We ran r2SCAN, at 300 K with vibrations on zircon-type VLuO₄ (No. 141) and found that its volume at 300 K with vibrations by r2SCAN is 12.83 Å³ per atom. Measurements on it find a volume of 12.80 Å³/atom (298 K, diffraction).

We ran r2SCAN, at 300 K with vibrations on NbGe2 (P6222) and found that its volume at 300 K with vibrations by r2SCAN is 16.33 Å³ per atom.

We ran r2SCAN, at 300 K with vibrations on Ta4Mo3Rh (Pmmm) and found that its volume at 300 K with vibrations by r2SCAN is 16.52 Å³ per atom.

We ran r2SCAN, at 300 K with vibrations on AlZnAsS (No. 160) and found that its volume at 300 K with vibrations by r2SCAN is 21.46 Å³ per atom.

When rock-salt TaC (Fm-3m) is calculated with r2SCAN, at 300 K with vibrations, the volume at 300 K with vibrations by r2SCAN is 11.20 Å³ per atom. Experimentally, TaC (Fm-3m) has a volume of 11.04 Å³/atom (diffraction).

When AlGa₃N₄ (No. 6) is calculated with r2SCAN, at 300 K with vibrations, the volume at 300 K with vibrations by r2SCAN is 11.22 Å³ per atom.

We ran r2SCAN+rVV10, at 300 K with vibrations on rock-salt ScSb (Fm-3m) and found that its volume at 300 K with vibrations by r2SCAN is 25.41 Å³ per atom. In the lab, it shows a volume of 25.14 Å³/atom (diffraction).

We ran r2SCAN, at 300 K with vibrations on ZrMgN₂ (No. 141) and found that its volume at 300 K with vibrations by r2SCAN is 11.58 Å³ per atom.

When Zn₂SiO₄-III (No. 62) is calculated with r2SCAN, at 300 K with vibrations, the volume at 300 K with vibrations by r2SCAN is 12.46 Å³ per atom. Experiment gives Zn2SiO4 (R-3) a volume of 12.46 Å³/atom (diffraction).